First-principles data

PET-OMat-S (machine-learned potential) run on Al₂RuW (P4/mmm, tetragonal) (remark: without LO-TO splitting) finished: top zone-centre optical mode = 339 1/cm
DFT-r2SCAN run on InAl4AsSb4 (R3m) finished: average volume per atom = 29.2 Å^3/atom
DFT-PBEsol run on Ru₄TaTi₃ (Pmmm, orthorhombic) finished: mean density of states in a window of roughly ±0.2 eV centred on EF = 0.438 states/eV per atom, VRH shear modulus G = 112.9 GPa, Young's modulus E in the Hill approximation = 293.6 GPa, Voigt-Reuss-Hill Poisson ratio ν_VRH = 0.300, isotropic aggregate VP = 6.148 km/s, polycrystalline shear wave velocity = 3.288 km/s
DFT-PBEsol run on Ag₂AlGaO₄ (Pmma, orthorhombic) finished: average volume per atom = 11.4 Å^3/atom
PET-MAD-S 1.6 (machine-learned potential) run on Al₃AsInSb₃ (P3m1, trigonal) finished: stiffness matrix element C44 = 21.86 GPa, Voigt-Reuss-Hill Poisson ratio ν_VRH = 0.284, empirical Vickers hardness estimate = 4.000 GPa, isotropic aggregate VP = 4.398 km/s, polycrystalline shear wave velocity = 2.415 km/s, θD from elastic constants = 260.7 K
PET-MAD-S 1.6 (machine-learned potential) run on BaCaO₆RaS (F4̄3m, cubic) finished: average volume per atom = 13.1 Å^3/atom
MACE-MPA-0 (machine-learned potential) run on As₂B₃InSb₂ (Amm2, orthorhombic), -3% biaxial strain in the (001) plane (remark: without LO-TO splitting) finished: top zone-centre optical mode = 476 1/cm
DFT-r2SCAN run on Hg₄MnSe₂Te₃ (Imm2, orthorhombic) (remark: not the ground state) finished: softest optical mode frequency at q = 0 (negative if unstable) = 13.28 1/cm
DFT-HSE06 run on MoSi₆TiZr (P2, monoclinic) (remark: doubtful: it includes the strain energy of another functional's geometry) finished: formation energy per atom = -0.53 eV per atom
DFT (LDA) run on Al₄As₃Ga₂N₃ (Cm, monoclinic) finished: calculated band gap Eg = 0.00 eV
HISS run on AsB₃N₂ (P3m1, trigonal), at 8 GPa finished: calculated band gap Eg = 0.00 eV
DFT-HSE06 run on Ga₃Ge₂Ti₃Zn (P6̄2m, hexagonal), on the lattice of Sc3ZnGa3Ge2 finished: mean density of states in a window of roughly ±0.2 eV centred on EF = 0.486 states/eV per atom
optB88-vdW run on ordered Sc₀.₂In₀.₈N (I4̄m2, tetragonal) finished: calculated band gap Eg = 0.20 eV
PET-OMAD-S+D3(BJ) (machine-learned potential) run on HfSn2S3Se3 (P3m1) finished: VRH shear modulus G = 27.12 GPa, Young's modulus E in the Hill approximation = 67.65 GPa, stiffness matrix element C11 = 126.4 GPa, stiffness matrix element C12 = 34.94 GPa, stiffness matrix element C13 = 19.72 GPa, stiffness matrix element C33 = 48.51 GPa
DFT-PBEsol run on ordered Mg₀.₂Cd₀.₈Te (I4̄m2, tetragonal) finished: stiffness matrix element C13 = 34.59 GPa, stiffness matrix element C33 = 50.42 GPa, stiffness matrix element C44 = 18.81 GPa, Voigt-Reuss-Hill Poisson ratio ν_VRH = 0.348, isotropic aggregate VP = 3.275 km/s, polycrystalline shear wave velocity = 1.580 km/s
DFT-HSE06 run on Zr2TiRh (P4/mmm) finished: θD from elastic constants = 331.0 K
SevenNet-0 (machine-learned potential) run on Hf₃N₃Ta (R3m, rhombohedral) finished: average volume per atom = 13.1 Å^3/atom
DFT-r2SCAN run on Sc2InAlN4 (Cmmm) (remark: doubtful) finished: CBM effective mass = 0.34 m_0
DFT-r2SCAN run on PbSn5Se6 (C2/m) (remark: without LO-TO splitting) finished: top zone-centre optical mode = 144 1/cm
DFT-r2SCAN run on In2Ga3P2Bi3 (R3m) finished: calculated band gap Eg = 0.00 eV
DFT-HSE06 run on BaO₃Sn (C2/m, monoclinic), on the lattice of PbSnO3 finished: calculated band gap Eg = 4.13 eV [experimental value: unstrained BaO3Sn (perovskite, Pm-3m): band gap 3.1 eV]
DFT-PBEsol run on cubic Mg₂Si, +2% biaxial strain in the (001) plane finished: average volume per atom = 21.8 Å^3/atom [experimental value: unstrained Mg2Si (Fm-3m): volume 21.22 Å³/atom (diffraction)]
DFT-HSE06 run on AuIn₂Pd (P4/mmm, tetragonal) finished: calculated band gap Eg = 0.00 eV
SOGGA run on GaS₄Sb₃Te₂ (Cm, monoclinic) finished: formation energy per atom = -0.09 eV per atom